DFT results

formula, symmetry, system, expt., theory, remark, result
zinc-blende AlSb, -, uniaxial [110] strain of -1%, -, GGA-PBEsol, -, strain energy per atom 0.727 meV per atom; applied uniaxial stress (σ > 0 for tension) -0.794 GPa
ZrAuSn2, P4/mmm, -, -, PET-MAD-S 1.6 (machine-learned potential), -, stiffness matrix element C44 46.49 GPa; νH 0.323
B2 YIr, -, -, volume 19.65 Å³/atom (diffraction), SevenNet-l3i5 (machine-learned potential), -, mean atomic volume 20.3 Å³ per atom
Mg3ZrAg4, P4/mmm, -, -, r2SCAN+D3(BJ)-ATM, -, mean atomic volume 18.4 Å³ per atom
MoB, #141, -, "band gap 0 eV (α, metallic, no gap)", HSE, -, computed bandgap 0.00 eV
YScAu2Ge2, P3m1, -, -, GGA-PBEsol, without LO-TO splitting, ω_max(Γ) 234 cm^-1
MnFeAl4, #123, -, -, SOGGA, -, computed bandgap 0.00 eV
Na2Cu2ZrSe4, #12, lattice fixed to that of Na2Cu2ZrS4, -, rev-vdW-DF2, -, density of states within about 0.2 eV of the Fermi energy 0.096 states/eV per atom
Ba2Al2O5, #12, -, -, GGA-PBEsol, -, mean atomic volume 13.9 Å³ per atom
Ag2CuPS4, #82, -, -, GGA-PBEsol, -, Debye temperature (elastic) 231.5 K
Li3CeBi2, #164, "+1.5% (10-10) biaxial strain, out-of-plane dimension fixed", -, HSE, -, maximum spin magnetic moment on a single atom 0.995 μB; strain energy per atom 1.933 meV per atom; ⟨σ∥⟩ (tension positive) 1.275 GPa
Cd5ZnSeS3Te2, #8, "-3% (010) biaxial strain, out-of-plane dimension fixed", -, GGA-PBEsol, -, min. optical phonon freq. at Γ (imag. as negative) 23.24 cm^-1
In2GeS, #122, -, -, HSE, -, computed bandgap 0.59 eV
BaTa2O6, #162, -, -, GGA-PBEsol, doubtful, CBM effective mass 1.91 m_0
TiNiSi4, R-3m, -, -, DFT-LDA, -, stiffness matrix element C33 319.2 GPa; stiffness matrix element C44 112.2 GPa; νH 0.258; longitudinal acoustic velocity (polycrystalline average) 7.832 km/s; polycrystalline shear wave velocity 4.476 km/s; Debye temperature (elastic) 613.5 K
Au3Pd, #194, lattice fixed to that of Au3Cu, -, HSE, -, density of states within about 0.2 eV of the Fermi energy 0.251 states/eV per atom